{"formula": "BaMg2S3", "sg": "Cc", "xc": "r²SCAN", "remark": "without LO-TO splitting", "ω_max(Γ) [cm^-1]": 367}
{"formula": "ZrSeS2", "sg": "P21/m", "xc": "r2SCAN+rVV10", "remark": "without LO-TO splitting", "ω_max(Γ) [cm^-1]": 416}
{"formula": "Ca3Sc2Si3O12 (calcium scandium silicate)", "sg": "Ia-3d", "xc": "r²SCAN", "remark": "without LO-TO splitting", "ω_max(Γ) [cm^-1]": 994}
{"formula": "YB3O6 (yttrium metaborate)", "sg": "C2/c", "xc": "r2SCAN+rVV10", "remark": "without LO-TO splitting", "ω_max(Γ) [cm^-1]": 1465}
{"formula": "RbIBr2 (rubidium dibromoiodide)", "sg": "P21/m", "xc": "r2SCAN+rVV10", "remark": "without LO-TO splitting", "ω_max(Γ) [cm^-1]": 201}
{"formula": "Ba2CeTiO6", "sg": "C2/m", "xc": "r²SCAN", "remark": "without LO-TO splitting", "ω_max(Γ) [cm^-1]": 754}
{"formula": "Na2PtS2", "sg": "Cmc21", "xc": "r²SCAN", "remark": "without LO-TO splitting", "ω_max(Γ) [cm^-1]": 356}
{"formula": "beta-antimony(III,V) oxide", "sg": "C2/c", "xc": "HSE", "remark": "without LO-TO splitting", "ω_max(Γ) [cm^-1]": 828}
{"formula": "delta-aluminum oxide hydroxide", "sg": "Pmn21", "xc": "r²SCAN", "remark": "without LO-TO splitting", "ω_max(Γ) [cm^-1]": 2734, "experiment": "AlO(OH) (boehmite, orthorhombic, Cmc21): highest zone-centre phonon = 3290 cm⁻¹ (powder, 300 K, FTIR)"}
{"formula": "Rb2HfO3", "sg": "Cmcm", "xc": "r²SCAN", "remark": "without LO-TO splitting", "ω_max(Γ) [cm^-1]": 725}
{"formula": "LiTlSe", "sg": "P4/nmm", "xc": "r²SCAN", "remark": "without LO-TO splitting", "ω_max(Γ) [cm^-1]": 374}
{"formula": "BaCa3Zr4O12", "sg": "R3", "xc": "r²SCAN", "remark": "without LO-TO splitting", "ω_max(Γ) [cm^-1]": 743}
{"formula": "RbK2Li(SO4)2", "sg": "P-3m1", "xc": "r²SCAN", "remark": "without LO-TO splitting", "ω_max(Γ) [cm^-1]": 1198}
{"formula": "Li4ScTeBr5", "sg": "C2/m", "xc": "HSE", "remark": "without LO-TO splitting", "ω_max(Γ) [cm^-1]": 311}
{"formula": "NaTaO3", "sg": "R-3", "xc": "r²SCAN", "remark": "without LO-TO splitting", "ω_max(Γ) [cm^-1]": 797}
{"formula": "AcBO3", "sg": "R3m", "xc": "r2SCAN+rVV10", "remark": "without LO-TO splitting", "ω_max(Γ) [cm^-1]": 1265}
{"formula": "P2S3 (diphosphorus trisulfide)", "sg": "C2", "xc": "r2SCAN+D4", "remark": "without LO-TO splitting", "ω_max(Γ) [cm^-1]": 509}
{"formula": "hexagonal zinc telluride", "sg": "P63mc", "xc": "r²SCAN", "remark": "without LO-TO splitting", "ω_max(Γ) [cm^-1]": 177, "experiment": "ZnTe (zinc blende, F-43m): highest zone-centre phonon = 177 cm⁻¹ (single crystal, 300 K, off-resonance Raman)"}
{"formula": "β-pearl ash", "xc": "HSE", "remark": "without LO-TO splitting", "ω_max(Γ) [cm^-1]": 1461}
{"formula": "Zn3Ge2Te5", "sg": "P3m1", "xc": "r2SCAN+rVV10", "remark": "without LO-TO splitting", "ω_max(Γ) [cm^-1]": 199}
{"formula": "Ba2ZrTiO6", "sg": "Fm-3m", "xc": "r²SCAN", "remark": "without LO-TO splitting", "ω_max(Γ) [cm^-1]": 779}
{"formula": "RbTaO3 (rubidium tantalate)", "sg": "R3m", "xc": "r²SCAN", "remark": "without LO-TO splitting", "ω_max(Γ) [cm^-1]": 532}
{"formula": "Pb2ThSe4", "sg": "I-42d", "xc": "r2SCAN+rVV10", "remark": "without LO-TO splitting", "ω_max(Γ) [cm^-1]": 177}
{"formula": "KNaBe2F6", "sg": "P1", "xc": "r2SCAN+rVV10", "remark": "without LO-TO splitting", "ω_max(Γ) [cm^-1]": 937}
{"formula": "K2CuBAs2", "sg": "C2/m", "xc": "r2SCAN+rVV10", "remark": "without LO-TO splitting", "ω_max(Γ) [cm^-1]": 972}
{"formula": "Bi2O2S (bismuth oxysulfide)", "sg": "Cmce", "xc": "r2SCAN+rVV10", "remark": "without LO-TO splitting", "ω_max(Γ) [cm^-1]": 544}
{"formula": "AgBiCdSe3", "sg": "Imm2", "xc": "r2SCAN+rVV10", "remark": "without LO-TO splitting", "ω_max(Γ) [cm^-1]": 163}
{"formula": "CsAsTeO6", "sg": "P312", "xc": "r²SCAN", "remark": "without LO-TO splitting", "ω_max(Γ) [cm^-1]": 720}
{"formula": "RbBe2F5", "sg": "R32", "xc": "r²SCAN", "remark": "without LO-TO splitting", "ω_max(Γ) [cm^-1]": 980}
{"formula": "Pb3Br4Cl10", "sg": "C2/m", "xc": "r2SCAN+rVV10", "remark": "without LO-TO splitting", "ω_max(Γ) [cm^-1]": 311}
{"formula": "NaGaO2", "sg": "I-42d", "xc": "r²SCAN", "remark": "without LO-TO splitting", "ω_max(Γ) [cm^-1]": 738}
{"formula": "K3NaF4", "sg": "Fmm2", "xc": "r²SCAN", "remark": "without LO-TO splitting", "ω_max(Γ) [cm^-1]": 262}